compound	space group	system	functional	remark	magnetic moment [μB per atom]	expt.
CrNi3	Pmmm, orthorhombic	+1.5% (001) biaxial strain	r2SCAN	-	0.91	-
DyInSe2	R-3m	-	HSE06	doubtful: the run may have ended in a false, metastable or unconverged electronic or spin state	1.21	-
β-cobalt pyrophosphate	-	two-up, one-down spin sequence	HSE06	-	0.18	-
FeCu3	I4/mmm, tetragonal	using the FeIr3 cell parameters	r2SCAN	-	0.83	-
Mn2RuGa	P4/mmm	at 4 GPa	PBEsol	-	0.00	Mn2RuGa (C1b, F-43m): saturation moment per atom 0.1 μB (cubic film)
V3Te2Se2	C2/m, monoclinic	AFM, alternating (010) planes	HSE06	-	0.00	-
Rb2LiCrI6	P-3m1, trigonal	-1.5% (0001) biaxial strain	MS0	-	0.30	-
MnCoB2	Pmc21	at 8 GPa	HSE06	doubtful: the cell isn't fully relaxed	1.15	Co0.5Mn0.5B (alloy, Pnma) at ambient pressure: saturation moment per atom 0.4245 μB (VSM)
Mn2CoZn	F-43m, cubic	-	LDA	not the ground state; doubtful	0.29	-
TaMoCo3Cu	R3m, rhombohedral	-	HSE06	-	1.33	-
Fe4STe3	P4mm	+4.5% biaxial strain in the (001) plane	rev-vdW-DF2	-	0.50	-
FeRhNi4	Amm2	-1% biaxial strain in the (001) plane	BEEF-vdW	-	1.04	-